How well do first-principles methods describe YMgTl (P-62m)?

Volume
- calculated, DFT-PBEsol: 24.63 Å³/atom
- calculated, r2SCAN+rVV10: 25.02 Å³/atom
- calculated, DFT-PBE: 25.72 Å³/atom
- calculated, DFT-r2SCAN: 25.27 Å³/atom
- calculated, SevenNet-0 (machine-learned potential): 25.85 Å³/atom
- calculated, MACE-MPA-0 (machine-learned potential): 25.81 Å³/atom
- lab: 24.92 Å³/atom (diffraction)

Lattice constant c
- calculated, DFT-r2SCAN: 4.63 Å
- calculated, DFT-PBE: 4.672 Å
- lab: 4.598 Å (diffraction)

Lattice constant a
- calculated, DFT-PBE: 7.564 Å
- calculated, DFT-r2SCAN: 7.53 Å
- lab: 7.505 Å (diffraction)